First-principles data

[DFT (r2SCAN)] Ta₅C₃N₃ (space group P3̄1m, No. 162): volume per atom = 11.6 Å^3/atom
[PBE0] Ca₁₆Hf₁₅PoO₄₈ (space group P1̄, No. 2): volume per atom = 12.8 Å^3/atom
[r²SCAN+D4] Hf₅Te₂ (space group I4/mmm, No. 139): volume per atom = 24.5 Å^3/atom
[DFT-PBEsol] Zr₄Si₅Se₃ (space group P4mm, No. 99): volume per atom = 17.8 Å^3/atom
[r²SCAN+rVV10] BaHgTe₂ (space group P2₁/c, No. 14): volume per atom = 37.5 Å^3/atom
[DFT (r2SCAN)] Ag3AsO4 (space group I-42m): volume per atom = 15.4 Å^3/atom; vs measured: Ag3AsO4 (P-43n): volume 14.31 Å³/atom (diffraction)
[DFT (r2SCAN)] Nb4C3 (space group Cmmm): volume per atom = 12.6 Å^3/atom
[DFT (r2SCAN)] K₆O(OH)₄ (space group P6₃mc, No. 186): volume per atom = 15.5 Å^3/atom
[DFT (r2SCAN)] LiFeIr₂ (space group Fm3̄m, No. 225): volume per atom = 12.6 Å^3/atom
[DFT (r2SCAN)] BaTiN₂ (space group Pbca, No. 61): volume per atom = 17.0 Å^3/atom
[DFT (r2SCAN)] In₅Os(BO₃)₆ (space group P3̄, No. 147): volume per atom = 10.3 Å^3/atom
[DFT (r2SCAN)] PaPdGa₄Ge (space group P4/mmm, No. 123): volume per atom = 18.4 Å^3/atom
[r²SCAN+rVV10] Cs₂HfO₃ (space group Pnma, No. 62): volume per atom = 24.6 Å^3/atom
[r²SCAN+rVV10] LiMo₃Re₃Te₈ (space group R3, No. 146): volume per atom = 24.2 Å^3/atom
[DFT (r2SCAN)] CuIrO₄ (space group Cmmm, No. 65): volume per atom = 10.2 Å^3/atom
[DFT (r2SCAN)] Zr3In (space group Pm-3n): volume per atom = 22.5 Å^3/atom; vs measured: Zr3In (Pm-3m): volume 22.18 Å³/atom (diffraction)
[r²SCAN+U+rVV10] Fe2O(NO3)4 (space group C2/c): volume per atom = 12.5 Å^3/atom
[DFT (r2SCAN)] YHf₂WRe₅ (space group Cmcm, No. 63): volume per atom = 17.8 Å^3/atom
[r²SCAN+rVV10] Hg11Te13 (space group P-42m), no spin: volume per atom = 35.7 Å^3/atom
[DFT (r2SCAN)] PbCu₅Pt₂O₁₂ (space group Pn3̄, No. 201): volume per atom = 10.3 Å^3/atom
[r²SCAN+U] Al₃UMo₄O₂₀ (space group P1, No. 1): volume per atom = 14.9 Å^3/atom
[DFT (r2SCAN)] FeRhSi₂ (space group P2₁, No. 4): volume per atom = 12.1 Å^3/atom
[DFT (r2SCAN)] Zn2Ti5N4 (space group R-3m), no spin: volume per atom = 11.3 Å^3/atom
[DFT (r2SCAN)] MnAl₂GeN₄ (space group Pmn2₁, No. 31): volume per atom = 11.2 Å^3/atom
[DFT (r2SCAN)] MnTi₂O₆ (space group P2₁/c, No. 14): volume per atom = 10.0 Å^3/atom
[DFT (r2SCAN)] Li2Zn3S4 (space group P-42m): volume per atom = 18.2 Å^3/atom
[r²SCANh] ordered Cs₀.₅Na₀.₅Sr₃Nb₈O₁₆ (space group Pm, No. 6): volume per atom = 13.8 Å^3/atom
[DFT (r2SCAN)] Y2AlN (space group Cmcm): volume per atom = 19.4 Å^3/atom
[DFT (r2SCAN)] Mo₃Te₃I (space group R3̄, No. 148): volume per atom = 27.2 Å^3/atom
[DFT (r2SCAN)] NiPSe (space group Pbcn, No. 60): volume per atom = 17.8 Å^3/atom
[rev-vdW-DF2] ordered K₀.₂₅Na₀.₇₅PtAsS₂ (space group P1, No. 1): volume per atom = 22.4 Å^3/atom
[r²SCANh] corundum-type V₂O₃ (space group R3̄c, No. 167): volume per atom = 10.0 Å^3/atom; vs measured: volume 9.91 Å³/atom (diffraction)